## ZrGeSiN4 (Cm)
r2SCAN meta-GGA results
mean electron effective mass: 0.21 m_e

## Zn5S2Se2Te (R3m), +0.8% biaxial strain in the (10-10) plane
Stillinger-Weber (force field) results
energy relative to the unstrained cell: 1.249 meV/atom
mean in-plane stress, positive in tension: 1.080 GPa

## Ag4AsSbSr (R3m)
PET-OMAD-S (machine-learned potential) results
shear modulus (Hill average): 12.58 GPa
Young's modulus (Hill average): 35.33 GPa
elastic constant C11: 121.2 GPa
elastic constant C12: 60.60 GPa
elastic constant C13: 33.28 GPa
elastic constant C33: 81.41 GPa

## BiSbTe3, free-standing 2D crystal
DFT (PBEsol) results
remark: doubtful
hole mass (harmonic mean over directions): 0.474 m_e

## MnAl2O4 spinel (Fd-3m)
DFT (PBEsol) results
remark: not the ground state
largest spin moment on one atom: 4.277 μB
experiment: ordered moment 3.58 μB (spinel, for Mn, 4.2 K, tetrahedral site, inversion 0.042, not corrected for inversion, neutron diffraction)

## Ta3VC4 (Cmmm)
LDA (VWN) results
remark: doubtful: it includes the strain energy of another functional's geometry
energy relative to the P21/m order: 0.776 meV/atom

## Al2GaInP4 (R3m)
DFT (PBEsol) results
lowest optical phonon at the zone centre (negative if imaginary): 51.41 cm⁻¹

## RbMn2F7 (Cmmm)
PBE+U results
volume: 15.2 Å³/atom

## Cu6Se5Te (P3m1)
PET-MAD-S 1.6 (machine-learned potential) results
volume: 20.5 Å³/atom

## O8Sn7Zn (Cm)
rev-vdW-DF2 results
volume: 17.1 Å³/atom

## ScSbSe3, sheet
AM05 results
electron affinity: 4.96 eV

## LaP2Pd2 (I4/mmm), with the lattice vectors of LaNi2P2
r2SCAN meta-GGA results
computed band gap: 0.00 eV

## CFe4SnTi2 (P4/mmm), pressurized to 5 GPa
DFT-LDA results
lattice constant a: 3.912 Å
lattice constant c: 5.698 Å
density: 8.568 g/cm³
mean distance to the nearest neighbour: 2.379 Å
shortest distance from Ti to its first shell of neighbours: 2.336 Å
longest distance from Ti to its first shell of neighbours: 2.849 Å

## orthorhombic calcium dichloride (Pnnm), (010) biaxial strain, ε = +2.4%
DFT (PBE) results
lowest optical phonon at the zone centre (negative if imaginary): 30.09 cm⁻¹
mean electronic relative permittivity: 2.733
long-wavelength refractive index (mean over directions): 1.653
experiment: unstrained CaCl2 (hydrophilite, Pnnm): refractive index 1.605 (at 589 nm)

## RhCo (Pm-3m)
DFT-LDA results
remark: not the ground state
density: 11.25 g/cm³
mean distance to the nearest neighbour: 2.494 Å
lattice constant a: 2.880 Å
shortest distance from Rh to another atom: 2.494 Å

## CO4Sn (C2/m)
HSE06@PBE results
computed smallest direct gap: 3.233 eV

## zirconium(IV) molybdate, free-standing 2D crystal, uniaxially strained in-plane by +3.2%, normal to a shortest lattice vector
HSEsol results
electron affinity: 5.32 eV

## Ti2Cd (I4/mmm)
DFT (PBE) results
resistivity times mean free path, ρλ (in the basal plane): 15.80 10⁻¹⁶ Ω m²
resistivity times mean free path, ρλ (along c): 29.60 10⁻¹⁶ Ω m²

## In2AlP2As (P3m1)
SevenNet-0 (machine-learned potential) results
elastic constant C44: 21.35 GPa

## Al3CuHf2 (Cm), (001) biaxial strain, ε = -1%
DFT (PBE) results
density of states within about 0.2 eV of the Fermi level: 0.366 states/eV per atom

## GaMnPt2 (Fm-3m)
PET-OMat-S (machine-learned potential) results
volume: 15.0 Å³/atom

## AlMn2Sb (P21), (100) biaxial strain, ε = -0.8%
PET-OMat-S (machine-learned potential) results
volume: 15.5 Å³/atom

## Mg3CdZn2O6 (Cm), -1.5% uniaxial strain along [010]
MACE-MPA-0 (machine-learned potential) results
volume: 12.9 Å³/atom

## AlCu (P4/mmm), (001) biaxial strain, ε = +0.75%
r2SCAN meta-GGA results
volume: 13.2 Å³/atom
experiment: unstrained AlCu (C2/m): volume 14.03 Å³/atom (diffraction)

## Bi3In5 (I4/mcm), +1.5% uniaxial deformation along [110]
DFT (PBE) results
lattice constant a: 8.472 Å
density: 8.415 g/cm³
mean distance to the nearest neighbour: 3.259 Å
shortest distance from In to its first shell of neighbours: 3.208 Å
longest distance from In to its first shell of neighbours: 3.940 Å
mean transverse strain: -0.663 %
experiment: unstrained Bi3In5 (I4/mcm): a = 8.544, c = 12.68 Å (X-ray powder diffraction)

## O6ScSr2Ta (C2/c)
DFT (PBEsol) results
volume: 12.9 Å³/atom

## Ni6O12PSb (F-43m)
PBE+U results
formation energy: -1.55 eV/atom

## CuSe6Sr2W (Fm-3m)
DFT (PBE) results
formation energy: -0.65 eV/atom

## F6InRb2Sc (Fm-3m)
PET-MAD-S 1.6 (machine-learned potential) results
formation energy: -3.29 eV/atom

## HfZrSnS6 (P3m1)
PBE+D3(BJ) results
hole mass (harmonic mean over directions): 0.704 m_e

## Se4VZr (Pc), -3.6% biaxial (001) strain at constant perpendicular cell length
DFT (PBEsol) results
net magnetic moment: 0.17 μB/atom

## monoclinic AlGaO3 (C2/m), (001) biaxial strain, ε = -3%
DFT (PBEsol) results
lattice constant a: 11.74 Å
lattice constant b: 2.910 Å
lattice constant c: 5.842 Å
density: 4.954 g/cm³
mean distance to the nearest neighbour: 1.797 Å
shortest distance from Al to its first shell of neighbours: 1.752 Å